DFT results

According to GGA-PBE, Ta₂MnSi₆ in C222, No. 21 has a net magnetization of 0.1 μB per atom.

According to r²SCAN, Tl₂BeBr₄ in P4₂/mcm, No. 132 has a calculated density of 5.63 g/cc, a decomposition energy (negative if stable) of 43 meV per atom and an atomization energy per atom of 2.95 eV/atom.

According to GGA-PBE, CaMg₂N₂ in P3̄m1, No. 164 has a net magnetization of 0.0 μB per atom.

According to r²SCAN, NiSb₂O₆ in P4₂/mnm, No. 136 has a heat of formation of -1.5 eV/atom.

At the r²SCAN level, Mg₂Zr in P3̄m1, No. 164 shows a heat of formation of 0.1 eV/atom.

According to DD-r2SCANH with spin-orbit coupling, Tl₂TiO₃ in Pnma, No. 62 has a computed band gap of 3.3 eV.

At the r²SCAN level, Na4Te2(CO3) in P-6m2 shows a calculated density of 3.22 g/cc, a decomposition energy (negative if stable) of 39 meV per atom and an atomization energy per atom of 3.93 eV/atom.

According to r²SCAN, LuFe₂CP in Cmcm, No. 63 has a largest atom-resolved magnetic moment of 1.21 μ_B, a volume magnetization μ_0M of 0.00 T, an abs(P(E_F)) of 0.0 % and an energy of the lowest non-ferromagnetic order relative to the ferromagnetic state of -11.8 meV per magnetic atom.

At the r²SCAN level, BaIrH₇ in Imm2, No. 44 shows a calculated density of 5.19 g/cc and an atomization energy per atom of 3.27 eV/atom.

According to r²SCAN, W₅Ge₂B in I4/mcm, No. 140 has a net magnetization of 0.0 μB per atom.

At the rev-vdW-DF2 level, NaSn₂As₂ in R3̄m, No. 166 shows a V/N of 26 Å³/atom. Experiment gives it a volume of 25.55 Å³/atom (diffraction).

According to r²SCAN, BaVS₃ in P2₁/c, No. 14 has a largest atom-resolved magnetic moment of 1.72 μ_B, a volume magnetization μ_0M of 0.19 T, an abs(P(E_F)) of 100 % and an energy of the lowest non-ferromagnetic order relative to the ferromagnetic state of 0.0 meV per magnetic atom.

According to a study of an altermagnet's splitting in HSE06 (with r2SCAN's k-mesh correction), CuFeO(AsO4) in C2/c (remark: from a coarse k-mesh) has an average altermagnetic spin splitting (HSE06) of 0.083 eV.

According to r²SCAN, MgMn₂GaN in P4/mmm, No. 123 has a V/N of 13 Å³/atom.

At the r2SCAN+rVV10 level, KAg3ZrTe4 in P-43m shows a V/N of 35 Å³/atom.

According to HSE, RbTlO₂ in R3̄m, No. 166 has a computed direct band gap of 2.20 eV, a calculated density of 8.02 g/cc and a decomposition energy (negative if stable) of -33 meV per atom.